Calculated properties

compound, space group, functional, pressure derivative of the highest zone-centre vibrational frequency [cm⁻¹ per GPa], Grüneisen parameter γ of the highest Γ-point mode, dω/dP of the highest Raman-active mode [cm⁻¹ per GPa], lowest Grüneisen coefficient of Brillouin-zone-centre vibrations with frequencies exceeding 50 cm⁻¹, hydrostatic bulk modulus [GPa], ω_max(Γ) without LO-TO splitting [1/cm], expt.
lithium zinc phosphide (LiZnP), "P4/nmm, No. 129", r²SCAN, 12.56, 1.84, 12.56, 0.81, 54, 371, LiZnP (F-43m): highest zone-centre phonon = 363 cm⁻¹ (Raman scattering)
LiZnSb, F-43m, r²SCAN, 9.09, 1.93, 9.09, 1.68, 51, 242, -